Cs3InSn4 [Pmn21]
functional: r²SCAN
net magnetization: 0.00 Bohr magnetons per atom

Eu₂HF₃ [P2₁/m]
functional: r²SCAN
E_form: -3.22 eV per atom

OsV₃ [Pm3̄n]
functional: GGA-PBE
mean atomic volume: 13.7 Å³ per atom

AuTl₂KO₂ [Pnnm]
functional: HSE
calculated min. direct gap: 1.32 eV

Cu₂CaO₄ [I4₁/a]
functional: GGA-PBEsol
net magnetization: 0.00 Bohr magnetons per atom

AuSrO₂I [Cmcm]
functional: HSE
net magnetization: 0.00 Bohr magnetons per atom

GdBaI₅ [C2/c]
functional: r2SCAN+rVV10
calculated min. direct gap: 2.22 eV

MgBaLi₂As₂ [C2/m], treated as non-magnetic
functional: GGA-PBE
mean atomic volume: 23.2 Å³ per atom

InZn₂AgS₄ [I4̄]
functional: r2SCAN+rVV10
net magnetization: 0.00 Bohr magnetons per atom

Bi₂Po₂Te [R3̄m]
functional: r2SCAN+D4
net magnetization: 0.00 Bohr magnetons per atom

Bi₃CaBa₂K₃ [Imm2]
functional: GGA-PBE
net magnetization: 0.00 Bohr magnetons per atom

B1 AlN
functional: AFQMC on cohesion (against r2SCAN)
ΔE_coh (AFQMC − DFT): 0.01 eV per atom

AgAs₂O₆ [P3₁12]
functional: r²SCAN
volumetric mass density: 5.91 g/cm³
decomposition energy ΔEd (compound minus competing phases): -28 meV atom⁻¹
crystal binding energy relative to isolated atoms: 3.90 eV per atom

Na2Mn9O18 [Pbam]
functional: r2SCAN+U
remark: the magnetic order is undecided
net magnetization: 1.00 Bohr magnetons per atom

CrAl₂F₉ [P3̄m1]
functional: r2SCAN+U
E_form: -3.58 eV per atom

IrV₃Nb₂ [R3̄m]
functional: r²SCAN
net magnetization: 0.00 Bohr magnetons per atom

Ni₆Si₂B [P6̄2m]
functional: GGA-PBE
mean atomic volume: 10.3 Å³ per atom
expt.: volume = 10.38 Å³/atom (diffraction)

Ca₂TlSbTe₄ [Cmmm]
functional: r²SCAN
B0: 38 GPa

6H-Ta₂SrBa₃O₉
functional: r²SCAN
net magnetization: 0.00 Bohr magnetons per atom

WTiP₂ [P6₃/mmc]
functional: r²SCAN
E_form: -0.88 eV per atom

PuNa₄O₅ [I4/m]
functional: r²SCAN
largest atom-resolved magnetic moment: 1.98 μB
magnetic polarization J: 0.18 T
energy gain of the FM state over the most stable alternative spin configuration: 4 meV per magnetic atom

ordered Hf₀.₅Zr₀.₅OS [P2₁]
functional: GW (G0W0 from r2SCAN)
calculated band gap Eg: 3.94 eV

MgNiMnO4 [P4122]
functional: r2SCAN+U
mean atomic volume: 10.2 Å³ per atom

Zr₅YC₂N [P3m1]
functional: rev-vdW-DF2
mean atomic volume: 17.4 Å³ per atom